crystal	symmetry	system	functional	remark	highest zone-center phonon frequency [cm⁻¹]	observed
orthorhombic YPd	#63	-	vdW-DF	without LO-TO splitting	158	-
Au2ZnSiS4	Pmn21	-	GGA-PBEsol	without LO-TO splitting	513	-
ScPtF6	P-1	-	PET-OMat-S (machine-learned potential)	without LO-TO splitting	596	-
cubic ScRuNiGa	#216	fixed ScRuNiAl cell	GGA-PBEsol	without LO-TO splitting	265	-
cubic WO3	#221	+3.6% (111) biaxial strain, out-of-plane dimension fixed	r²SCAN	without LO-TO splitting	512	-
orthorhombic AgCu5	#47	-	EAM (force field)	without LO-TO splitting	253	-
cubic TiFeCoAl	#216	-	r²SCAN	without LO-TO splitting	366	-
rhombohedral BaTiO3	#160	biaxially strained by +1.6% in the (11-20) plane	GGA-PBEsol	without LO-TO splitting	535	unstrained BaTiO3 (R3m): highest zone-centre phonon 522 cm⁻¹ (single crystal, Raman scattering)